{"compound": "Al2Ta", "space_group": "P6/mmm, no. 191", "system": "lattice parameters set to ZrAl2 values", "method": "r2SCAN meta-GGA", "remark": "without LO-TO splitting", "highest phonon wavenumber at q = 0 (without LO–TO splitting) [cm^-1]": 402}
{"compound": "Cs2CaCdP2", "space_group": "P-4m2", "method": "PET-OMAD-S (machine-learned potential)", "formation energy per atom [eV per atom]": -0.6}
{"compound": "Ge6SiC", "space_group": "R3m, no. 160", "system": "under uniaxial strain of -1% in the [0001] direction", "method": "DFT (PBEsol)", "lowest zone-center optical phonon frequency (negative if imaginary) [cm^-1]": 52.07}
{"compound": "YSi2TaSe8", "space_group": "I-4m2, no. 119", "method": "r2SCAN meta-GGA", "CBM effective mass [mₑ]": 0.22}
{"compound": "Zn3BeSe2STe", "space_group": "Cm, no. 8", "method": "DFT (PBEsol)", "hole effective mass m_h* harmonically averaged over directions [mₑ]": 0.318, "modulus of rigidity (Hill average) [GPa]": 32.42, "VRH Young's modulus [GPa]": 83.61, "Hill-averaged Poisson ratio": 0.290, "polycrystalline P-wave velocity [km/s]": 4.645}
{"compound": "CsBrF2", "space_group": "R-3m", "system": "-1.5% biaxial strain in the (0001) plane", "method": "MS0", "E_strain [meV per atom]": 1.364, "average in-plane normal stress (+ tensile, − compressive) [GPa]": -0.414}
{"compound": "Ga2Na6As3P", "space_group": "Cm, no. 8", "method": "DFT (PBEsol)", "mean atomic volume [Å³/atom]": 24}
{"compound": "ZnHg4S5", "space_group": "I-4m2, no. 119", "system": "under uniaxial strain of +1% in the [100] direction", "method": "vdW-DF-cx", "mean atomic volume [Å³/atom]": 24}
{"compound": "SnNi2Ag", "space_group": "P4/mmm, no. 123", "method": "AM05", "formation energy per atom [eV per atom]": 0.0}
{"compound": "InZr5", "space_group": "P-62m, no. 189", "method": "r2SCAN meta-GGA", "ρλ along the c-axis [10⁻¹⁶ Ω m²]": 19.13}
{"compound": "Al3InP2As2", "space_group": "R3m, no. 160", "method": "AM05", "computed E_g [eV]": 1.3}
{"compound": "HfLu2MgO6", "space_group": "R-3, no. 148", "method": "DFT-LDA", "formation energy per atom [eV per atom]": -3.6}
{"compound": "PdCa2O4", "space_group": "Cmmm, no. 65", "method": "vdW-DF3-opt2", "remark": "doubtful", "hole effective mass m_h* harmonically averaged over directions [mₑ]": 1.603}
{"compound": "Ca3NbN3", "space_group": "Cmcm", "method": "DFT (PBEsol)", "bulk modulus B [GPa]": 85}
{"compound": "La4GeP", "space_group": "P4/mmm, no. 123", "method": "MS-PBEl", "average DOS within approximately ±0.2 eV of the Fermi level [states/eV per atom]": 0.755}
{"compound": "rock-salt lead telluride", "system": "under uniaxial strain of +2.4% in the [111] direction", "method": "SG4", "lowest zone-center optical phonon frequency (negative if imaginary) [cm^-1]": 43.86}
{"compound": "Ag4CaBaSi4", "space_group": "Cmmm, no. 65", "method": "HSE06 hybrid DFT", "remark": "without LO-TO splitting", "highest phonon wavenumber at q = 0 (without LO–TO splitting) [cm^-1]": 420}
{"compound": "In4NAs3", "space_group": "Amm2, no. 38", "method": "r2SCAN+D3(BJ)", "mean atomic volume [Å³/atom]": 24}
{"compound": "AgCs2Cl7", "space_group": "I4/mmm, no. 139", "method": "DFT-LDA", "remark": "doubtful", "hole effective mass m_h* harmonically averaged over directions [mₑ]": 0.487}
{"compound": "CuPt8", "space_group": "I4/mmm, no. 139", "method": "EAM (force field)", "lowest zone-center optical phonon frequency (negative if imaginary) [cm^-1]": 83.04}
{"compound": "zirconium monotelluride", "space_group": "P4/nmm, no. 129", "system": "(001) biaxial strain, ε = -2.4%", "experimental value": "unstrained ZrTe (P-6m2): volume = 23.63 Å³/atom (diffraction)", "method": "optB88-vdW", "mean atomic volume [Å³/atom]": 26}
{"compound": "VRb3Se4", "space_group": "I-43m, no. 217", "method": "DFT-LDA", "remark": "without LO-TO splitting", "highest phonon wavenumber at q = 0 (without LO–TO splitting) [cm^-1]": 369}
{"compound": "ZrHf3O8", "space_group": "P2/m, no. 10", "method": "r2SCAN meta-GGA", "remark": "without LO-TO splitting", "highest phonon wavenumber at q = 0 (without LO–TO splitting) [cm^-1]": 796}
{"compound": "MgCN2", "space_group": "R-3m", "system": "-1% biaxial strain in the (11-20) plane", "method": "EV93", "computed smallest valence-to-conduction band gap at the same k-point [eV]": 5.215}
{"compound": "Al3InP2Sb2", "space_group": "Cm, no. 8", "system": "(001) biaxial strain, ε = -2%", "method": "RS-DDH", "computed smallest valence-to-conduction band gap at the same k-point [eV]": 1.559}
{"compound": "half-Heusler TiPtGe", "space_group": "F-43m", "method": "RS-DDH", "computed smallest valence-to-conduction band gap at the same k-point [eV]": 2.158}
{"compound": "Ga4HgZnAg2La2", "space_group": "C222, no. 21", "method": "DFT (PBEsol)", "unit cell dimension a [Å]": 6.217, "lattice parameter b [Å]": 10.64, "lattice parameter c [Å]": 6.162, "theoretical density [g/cm3]": 8.463, "average distance from each atom to its closest neighbor [Å]": 2.681}
{"compound": "Mg3ZnSi4As8", "space_group": "P1", "method": "r2SCAN meta-GGA", "hole effective mass m_h* harmonically averaged over directions [mₑ]": 0.300, "maximum zone-centre vibrational frequency of the computational cell [cm^-1]": 409.2, "ΔH_mix relative to MgSiAs2 (Pna21) and ZnSiAs2 (Pna21) [meV per atom]": 7.036}
{"compound": "Na2AcScSe4", "space_group": "P2/m", "method": "DFT (PBEsol)", "mean atomic volume [Å³/atom]": 26}
{"compound": "PdTa2Si2", "space_group": "Immm, no. 71", "method": "r2SCAN+SOC", "computed E_g [eV]": 0.0}
{"compound": "Lu4Ba3O9", "space_group": "R32, no. 155", "method": "r2SCAN+D3(BJ)-ATM", "formation energy per atom [eV per atom]": -3.5}
{"compound": "AuSiAs", "space_group": "R3m", "system": "+1.5% uniaxial strain along [11-20]", "method": "WC", "computed smallest valence-to-conduction band gap at the same k-point [eV]": 1.175}